DFT results

PBEsol run on TiMoN₂ (titanium molybdenum nitride) (space group #174), +1.5% biaxial strain parallel to (0001) finished: lattice parameter a = 5.135 Å, lattice constant c = 5.497 Å, volumetric mass density = 6.818 g/cc, mean nearest-neighbour distance = 2.023 Å, minimum distance from N to its nearest neighbors = 1.983 Å, longest N–neighbour distance in the first coordination sphere = 2.109 Å
PBEsol run on Au3Al2GaTe6 (space group Cm) finished: lattice parameter a = 7.715 Å, unit-cell parameter b = 13.38 Å, lattice constant c = 7.481 Å, volumetric mass density = 6.782 g/cc, mean nearest-neighbour distance = 2.639 Å, lattice parameter β (conventional cell) = 110.1 °
PBE run on TaMoN₂ (tantalum molybdenum nitride) (space group #187), pressurized to 4 GPa finished: lattice parameter a = 2.902 Å, lattice constant c = 11.35 Å, volumetric mass density = 12.23 g/cc, mean nearest-neighbour distance = 2.188 Å, minimum distance from Ta to its nearest neighbors = 2.201 Å, longest Ta–neighbour distance in the first coordination sphere = 2.225 Å
PBE run on BaLi₂SnSe₄ (barium lithium tin selenide) (space group #121) finished: lattice parameter a = 7.163 Å, lattice constant c = 8.693 Å, volumetric mass density = 4.362 g/cc, mean nearest-neighbour distance = 2.684 Å [expt.: a = 7.12, c = 8.45 Å (tetragonal)]
PBE run on GaAlP2 (space group R3m) finished: lattice parameter a = 3.884 Å, lattice constant c = 19.49 Å, volumetric mass density = 3.105 g/cc, mean nearest-neighbour distance = 2.317 Å, minimum distance from P to its nearest neighbors = 2.230 Å, longest P–neighbour distance in the first coordination sphere = 2.409 Å
PBE run on YAg₂ intermetallic (space group #139) finished: lattice parameter a = 3.748 Å, lattice constant c = 9.263 Å, volumetric mass density = 7.774 g/cc, mean nearest-neighbour distance = 3.045 Å [expt.: a = 3.701, c = 9.201 Å (MoSi2 type)]
PBEsol run on GeSi4C5 (space group R3m) finished: lattice parameter a = 2.957 Å, lattice constant c = 43.55 Å, volumetric mass density = 3.700 g/cc, mean nearest-neighbour distance = 1.837 Å, minimum distance from Ge to its nearest neighbors = 1.899 Å, longest Ge–neighbour distance in the first coordination sphere = 1.899 Å
PBE run on Y₂Fe₃Co₄B₃ (yttrium iron cobalt boride) (space group #191) finished: lattice parameter a = 5.032 Å, lattice constant c = 12.91 Å
PBEsol run on Fe₂Co intermetallic (space group #69), -1.5% biaxial strain parallel to (010) finished: lattice parameter a = 2.748 Å, unit-cell parameter b = 4.010 Å, lattice constant c = 11.69 Å, volumetric mass density = 8.797 g/cc, mean nearest-neighbour distance = 2.378 Å, minimum distance from Co to its nearest neighbors = 2.378 Å
PBEsol run on ordered In₀.₅Ga₁.₅O₃ (space group #8), +0.5% biaxial strain parallel to (010) finished: lattice parameter a = 11.52 Å, unit-cell parameter b = 3.169 Å, lattice constant c = 6.783 Å, volumetric mass density = 5.938 g/cc, mean nearest-neighbour distance = 1.883 Å, minimum distance from Ga to its nearest neighbors = 1.789 Å
PBEsol run on ordered Ga₀.₂₅Al₀.₇₅N (space group #8) finished: lattice parameter a = 11.45 Å, unit-cell parameter b = 3.130 Å, lattice constant c = 5.417 Å, volumetric mass density = 4.013 g/cc, mean nearest-neighbour distance = 1.898 Å, lattice parameter β (conventional cell) = 118.2 °
rev-vdW-DF2 run on GeF2 (space group P212121), -3% biaxial strain in the (100) plane finished: lattice parameter a = 4.838 Å, unit-cell parameter b = 5.049 Å, lattice constant c = 7.709 Å, volumetric mass density = 3.902 g/cc, mean nearest-neighbour distance = 1.911 Å, minimum distance from F to its nearest neighbors = 1.906 Å [expt.: GeF2 (P212121): a = 4.682, b = 5.158, c = 8.312 Å (diffraction, on the paper's own axes); unstrained GeF2 (orthorhombic, P212121): density = 3.64 g/cm³ (298 K)]
PBEsol run on VRuNb₂O₈ (vanadium ruthenium niobium oxide) (space group #71), +1% biaxial strain parallel to (001) (remark: doubtful) finished: lattice parameter a = 5.962 Å, unit-cell parameter b = 6.703 Å, lattice constant c = 6.652 Å, volumetric mass density = 5.820 g/cc, mean nearest-neighbour distance = 1.977 Å, minimum distance from Ru to its nearest neighbors = 1.997 Å
PBE run on Mg3ZnO4 (space group R-3m), -1% biaxial strain in the (0001) plane finished: lattice parameter a = 2.992 Å, lattice constant c = 29.68 Å, volumetric mass density = 4.380 g/cc, mean nearest-neighbour distance = 2.115 Å, minimum distance from O to its nearest neighbors = 2.102 Å, longest O–neighbour distance in the first coordination sphere = 2.157 Å
PBEsol run on D022 MoAl₃ finished: lattice parameter a = 3.775 Å, lattice constant c = 8.317 Å, volumetric mass density = 4.955 g/cc, mean nearest-neighbour distance = 2.670 Å
PBEsol run on ordered Cd₀.₇₅Hg₀.₂₅Te (space group #156), +0.5% biaxial strain parallel to (0001) finished: lattice parameter a = 4.614 Å, lattice constant c = 29.98 Å, volumetric mass density = 6.298 g/cc, mean nearest-neighbour distance = 2.820 Å, minimum distance from Te to its nearest neighbors = 2.819 Å, longest Te–neighbour distance in the first coordination sphere = 2.829 Å